First-principles data

Compound & Space group & Case & Theory & Remark & Cell volume per atom [A^3/atom] & observed \\
\hline
monoclinic AlGaSc$_2$O$_6$ & Cm & - & MACE-MPA-0 (machine-learned potential) & - & 11 & - \\
tetragonal Sn$_2$AgMg$_2$ & I4$_1$/amd & +2.25% isotropic strain within the (100) plane & SevenNet-l3i5 (machine-learned potential) & - & 24 & - \\
Pd3NiCu2B & Fd-3m & - & DFT-PBE & - & 13 & - \\
rhombohedral NbTaCN & R3m & - & DFT-PBEsol & - & 11 & - \\
rhombohedral Fe$_3$Y & R$\bar{3}$m & -1.6% isotropic strain within the (0001) plane & DFT-PBE & - & 15 & - \\
orthorhombic VTi$_3$Si$_4$ & Pmmm & - & DFT-PBEsol & - & 14 & - \\
trigonal Ga$_3$N$_2$As & P3m1 & +1% isotropic strain within the (0001) plane & DFT-PBEsol & - & 15 & - \\
SnZnO2 & Pm & at 12 GPa & PBE+D3(BJ) & - & 13 & - \\
wurtzite ZnO & - & - & WC & - & 12 & volume = 11.90 Å³/atom (293 K, diffraction) \\
GeSSe & P3m1 & - & optB88-vdW & - & 22 & - \\
orthorhombic BiAgO$_2$ & Pmc2$_1$ & +1% isotropic strain within the (001) plane & PET-OMAD-S+D3(BJ) (machine-learned potential) & doubtful: it relaxed to a cell whose proportions differ from the given one's by over 8% & 14 & - \\
monoclinic NiPtCo$_2$Fe$_4$ & C2/m & -2% isotropic strain within the (001) plane & PET-OMat-S (machine-learned potential) & - & 12 & - \\
orthorhombic TiSrO$_3$ & Amm2 & at 4.5 gigapascals & DFT-PBE & - & 12 & TiSrO3 (Pm-3m) at ambient pressure: volume = 11.91 Å³/atom (diffraction) \\
W3Mo5N8 & P-6m2 & - & PET-OMAD-S (machine-learned potential) & - & 10 & - \\
CSi2N4 & P21/m & +2% uniaxial strain along [010] & GFN1-xTB (tight binding) & - & 9 & - \\
rhombohedral ordered Si$_{0.5}$Ge$_{0.5}$ & R$\bar{3}$m & +2% uniaxial strain parallel to [11$\bar{2}$0] & DFT-PBE & - & 22 & - \\